LiAuB2Si2 [P-3m1, no. 164]
functional: PET-OMat-S (machine-learned potential)
volume per atom: 13 Å³/atom

ZnSnS2 [P4mm, no. 99]
functional: DFT (PBEsol)
remark: doubtful
density of states N(E) averaged over approximately E_F ± 0.2 eV: 0.188 states/eV per atom

Zn5SSe3Te [Imm2], +0.8% biaxial strain in the (001) plane
functional: DFT (PBE)
lowest zone-center optical phonon frequency (negative if imaginary): 47.04 1/cm

Zn3Se2Te [P-3m1]
functional: PET-OMat-S (machine-learned potential)
volume per atom: 21 Å³/atom

delafossite AgTaN2 [R-3m, no. 166]
functional: DFT (PBE)
remark: doubtful
mean electronic dielectric constant ε_∞: 13.54
orientationally averaged refractive index in the long-wavelength limit: 3.680

Sb2S3 [C2/m], +3% biaxial strain in the (001) plane
functional: PBE+D3(BJ)
distance from Sb to its farthest first-shell neighbor: 2.848 Å
strain perpendicular to the (001) plane: -3.565 %

cubic CdTe, +2.4% uniaxial strain along [110]
functional: r2SCAN meta-GGA
conduction-band effective mass: 0.09 m_0
measured: unstrained CdTe (F-43m): electron mass 0.096 m_e (298 K, density-of-states)

calcite-type GaBO3, +2% biaxial strain in the (10-10) plane
functional: DFT (PBEsol)
calculated bandgap: 3.8 eV

trigonal Te, +2% biaxial strain in the (0001) plane
functional: r2SCAN meta-GGA
volume per atom: 37 Å³/atom
measured: unstrained Te (P3121): volume 33.94 Å³/atom (diffraction)

Li2NbOsS6 [R-3, no. 148]
functional: DFT (PBE)
density of states N(E) averaged over approximately E_F ± 0.2 eV: 0.707 states/eV per atom

In2AlAsSb2 [Imm2, no. 44]
functional: DFT-LDA
volume per atom: 29 Å³/atom

AuNiSe2 [Amm2], at 6 GPa
functional: DFT (PBE)
remark: doubtful: it relaxed to a cell whose proportions differ from the given one's by over 8%
volume per atom: 20 Å³/atom

FeNi [Pm-3m, no. 221]
functional: DFT (PBEsol)
E_f: 0.1 eV per atom

ScTiC2 [R-3m, no. 166], -2% uniaxial strain along [0001]
functional: SevenNet-l3i5 (machine-learned potential)
volume per atom: 11 Å³/atom

SbOBr, 2D sheet, on the lattice of VOBr
functional: DFT (PBE)
electron affinity χ: 5.0 eV

Sn2Zn2Se3Te [Pmmm, no. 47]
functional: DFT (PBE)
volume per atom: 25 Å³/atom

BiFeO3 [R3c]
functional: DFT (PBEsol)
remark: not the ground state
net magnetic moment μ: 0.6 μB per atom
measured: BiFeO3 (perovskite): saturation moment per atom 0.01 μB (in a saturating field, 5 K, weak ferromagnetism of canted antiferromagnet, epitaxial film, SQUID magnetometry)

WTaN2 [P3m1, no. 156]
functional: DFT (PBE)
density of states N(E) averaged over approximately E_F ± 0.2 eV: 0.751 states/eV per atom
average v_F: 2.807 10⁵ m/s

ZnO, 2D sheet
functional: HSE06 hybrid DFT
calculated bandgap: 2.3 eV

α-Li2O, +1.2% biaxial strain in the (001) plane
functional: r2SCAN+D3(BJ)
strain energy: 1.661 meV per atom
average in-plane normal stress (+ tensile, − compressive): 2.890 GPa

Ni4ZnO5 [Immm, no. 71], -1.5% biaxial strain in the (001) plane
functional: DFT (PBEsol)
density of states N(E) averaged over approximately E_F ± 0.2 eV: 0.664 states/eV per atom
spin polarisation in the vicinity of the Fermi level: -17.82 %
max. atomic spin moment m_s: 1.311 Bohr magnetons
strain energy: 2.365 meV per atom
average in-plane normal stress (+ tensile, − compressive): -2.564 GPa

CoPtNi2Si4 [Pm, no. 6], +1% uniaxial strain along [001]
functional: r2SCAN meta-GGA
volume per atom: 13 Å³/atom

Be2BiBr [P3m1, no. 156]
functional: PBE+D3(BJ)
density of states N(E) averaged over approximately E_F ± 0.2 eV: 0.172 states/eV per atom

Fe4Co3Ni [P4/mmm, no. 123]
functional: DFT-LDA
density of states N(E) averaged over approximately E_F ± 0.2 eV: 1.065 states/eV per atom
spin polarisation in the vicinity of the Fermi level: -72.57 %
max. atomic spin moment m_s: 2.659 Bohr magnetons

GeZr2O6 [C2, no. 5]
functional: DFT (PBE)
static dielectric constant: 6

ordered AlP0.5As0.5 [P3m1, no. 156]
functional: PBE0
calculated min. direct gap: 3.315 eV

BaCaW2O8 [I-4, no. 82], at 15 GPa
functional: DFT (PBEsol)
harmonic mean of the directional hole effective masses: 1.665 m_0

PtPbSeTe [P4/mmm, no. 123]
functional: DFT-LDA
density of states N(E) averaged over approximately E_F ± 0.2 eV: 0.440 states/eV per atom

In2Ga2NAs3 [Pm, no. 6], +1% biaxial strain in the (100) plane
functional: DFT (PBE)
strain energy: 1.806 meV per atom
average in-plane normal stress (+ tensile, − compressive): 1.250 GPa

Ga3AlPBi3 [Cm, no. 8]
functional: DFT-LDA
remark: doubtful
density of states N(E) averaged over approximately E_F ± 0.2 eV: 0.092 states/eV per atom

ordered W0.25Mo0.75S2 [Imm2, no. 44], +1% biaxial strain in the (010) plane, other dimensions held
functional: PET-OMat-S+D3(BJ) (machine-learned potential)
strain energy: 3.037 meV per atom
average in-plane normal stress (+ tensile, − compressive): 2.677 GPa

Ba3WO6 [R-3]
functional: r2SCAN meta-GGA
calculated density: 6.207 g/cc
mean nearest-neighbour distance: 2.152 Å
unit cell dimension a: 10.32 Å
unit-cell parameter c: 12.04 Å
average nearest-neighbor distance at the 6-coordinate Ba site: 2.668 Å